Simulation summary

KNi2Se2 (space group #139), at 12 gigapascals by mBEEF → volume 16.9 Å³ per atom [expt.: KNi2Se2 (I4/mmm) at ambient pressure: volume 20.49 Å³/atom (diffraction)]
LaZnAsO (space group R-3m) by BLYP → calculated band gap 0.78 eV [expt.: LaZnAsO (tetragonal ZrCuSiAs-type, P4/nmm): band gap 1.5 eV (quoted from earlier work)]
ScZrRuCu (space group Imm2) by PET-OMat-S (machine-learned potential) → volume 17.2 Å³ per atom
Cd4MgSe5TeZn (space group #8), (001) plane strained biaxially by -3%, remaining dimensions unchanged by HSE06 (remark: without LO-TO splitting) → top optical phonon 322 cm⁻¹